Calculated properties

According to optB88-vdW, GeTi2O6 (C222) (on the lattice of GeHf2O6) has a computed band gap of 2.82 eV.
At the LDA level, hexagonal BaP2 (P6/mmm) shows a computed band gap of 0.00 eV.
According to HSE06@PBE, orthorhombic Na2GeO3 (Cmc21) ((001) in-plane biaxial strain of +2.25%) has a computed band gap of 4.73 eV.
According to GW (G0W0@PBE), zinc-blende InP (F-43m) has a computed band gap of 0.94 eV. Measurements on it find a band gap of 1.35 eV (sphalerite, at Γ).
At the PBEsol0 level, orthorhombic ordered Sn0.125Si0.875 (Amm2) shows a computed band gap of 1.48 eV.
According to LDA, hexagonal WSSe (P-6m2) ((0001) in-plane biaxial strain of +0.8%) (remark: doubtful: the gap is so narrow that the bands may be crossed or inverted) has a computed band gap of 0.11 eV. As measured, WSSe (P3m1) has an optical gap of 1.84 eV (film, 1 layer, photoluminescence band centre).
According to rev-vdW-DF2, cubic YCl (Pm-3m) has a computed band gap of 0.00 eV.
According to PBE0, orthorhombic Bi2PbSnO6 (Pmm2) has a computed band gap of 2.44 eV.
At the GGA-PBE level, GdGa2AlO6 (Cm) shows a computed band gap of 2.49 eV.
At the vdW-DF-cx level, orthorhombic Pb2AuSbS4 (Pmmm) (at p = 1.5 GPa) shows a computed band gap of 0.00 eV.
At the r²SCAN level, trigonal VNbN2 (P3m1) (at p = 1.5 GPa) shows a computed band gap of 0.00 eV.
At the GW (G0W0@PBE) level, cinnabar HgTe shows a computed band gap of 1.07 eV. Measurements on HgTe (F-43m) find a band gap of 0.0 eV (300 K).